Computed values

formula & space group & system & experiment & method & remark & result \\
\hline
Li₄Mn₃O₈ & R3̄m & - & - & r2SCAN+U & - & density 3.85 g/cm³; energy above competing phases 45 meV/atom \\
CsMnF4 & P4/mbm & - & CsMnF4 (P4/n): ordered moment 4 μB (for Mn, 2.2 K, neutron powder diffraction) & r2SCAN+U+rVV10 & - & largest atomic moment 3.25 μB; magnetisation 0.00 T; lead of parallel spins over the best other order -7 meV per magnetic atom \\
BiCl₄O₄Y₃ & R3m & - & - & r2SCAN+rVV10 & - & bulk modulus 40 GPa \\
CoNa₂O₃ & Cmcm & - & - & HSE06 & - & energy of formation -1.3 eV/atom \\
B₂BaF₂O₃ & P6₃cm & - & - & r²SCAN & - & energy of formation -3.2 eV/atom \\
Na₂Pb₃Pt & Cmcm & - & - & r²SCAN & - & net moment 0.0 μB/atom \\
Sb₅Sm₃Zr & P6₃/mcm & - & - & r²SCAN & 4f moments left out & net moment 0.0 μB/atom \\
Au₂La₂SnZn & Pmc2₁ & - & - & r²SCAN & - & net moment 0.0 μB/atom \\
Cr₂IO₇ & P1 & - & - & r2SCAN+rVV10 & - & volume 15 Å³/atom \\
Cl₂Co & P4₂/nmc & - & - & r2SCAN+rVV10 & - & net moment 0.0 μB/atom \\
C₂Na₂Pd & P3̄m1 & - & - & DD-r2SCANH with spin-orbit coupling & - & excess of the least direct gap over the band gap by DD-r2SCANH 0.12 eV \\
LaNaS₂ & R3m & - & - & HSE06 & - & theoretical band gap 3.3 eV \\
CeCoHSi & P4/nmm & - & - & r²SCAN & - & volume 14 Å³/atom \\
CrP₄ & C2/c & - & - & PBE & - & theoretical band gap 0.0 eV \\
Cl₆CsNiW & P312 & - & - & r2SCAN+U+rVV10 & the magnetic order is undecided & net moment 0.1 μB/atom \\
Cu₃O₄Sr & Cmmm & - & - & r²SCAN & - & energy of formation -1.3 eV/atom \\
Ca₂O₆SrW & Pc & - & - & PBE0 & - & volume 13 Å³/atom \\
NaS₂Sb & C2/m & - & NaS2Sb (C2/c): optical gap 1.73 eV (at room temperature, by diffuse reflectance, on a powder) & HSE06 & - & theoretical band gap 0.9 eV \\
La₂N₆NbRe & R3 & - & - & r²SCAN & - & electronic permittivity by r2SCAN 12.28 \\
AsRuTi & Ima2 & - & - & r2SCAN+rVV10 & - & density 8.43 g/cm³; energy above competing phases -38 meV/atom; cohesive energy 5.70 eV/atom; states at Fermi level 0.50 per eV per atom \\
Na₄O₈Pb₃ & R3̄m & - & - & r²SCAN & - & volume 14 Å³/atom \\
C₃ClNO₄ & P3m1 & - & - & r2SCAN+D4 & - & energy of formation -0.8 eV/atom \\
AgCaCrF6 & P-31c & - & - & r2SCAN+U & - & volume 14 Å³/atom \\
Cl₂O₃Ti₂ & I2₁3 & - & - & r2SCAN, of the electrons alone & - & refractive index 1.612; birefringence 0.000 \\
KS₈V₅ & Cm & - & - & r2SCAN linear response, Monte Carlo & - & Curie temperature by linear response 230 K \\
Sr2CrOsO6 & P4/mcc & transition: Néel & - & r2SCAN+U fit to orders, Monte Carlo & - & Néel temperature by the fit to orders 586 K \\
Mg₅O₁₂Te₃ & R3 & - & - & HSE06 & - & theoretical band gap 4.9 eV \\
KLi₂Sb & R3̄m & - & - & r2SCANh & - & energy of formation -0.7 eV/atom \\
Cd₃CsS₅Y & R3m & - & - & r²SCAN & - & volume 27 Å³/atom \\
Co₄La₄O₁₁ & P1 & - & - & r2SCAN+U & - & density 6.70 g/cm³; energy above competing phases 50 meV/atom \\
romanechite-type Mn₅Na₂O₁₀ & - & - & - & r2SCAN+U & - & net moment 1.0 μB/atom \\
SrBi2 & P21/m & - & - & r2SCAN+rVV10 & - & theoretical band gap 0.0 eV \\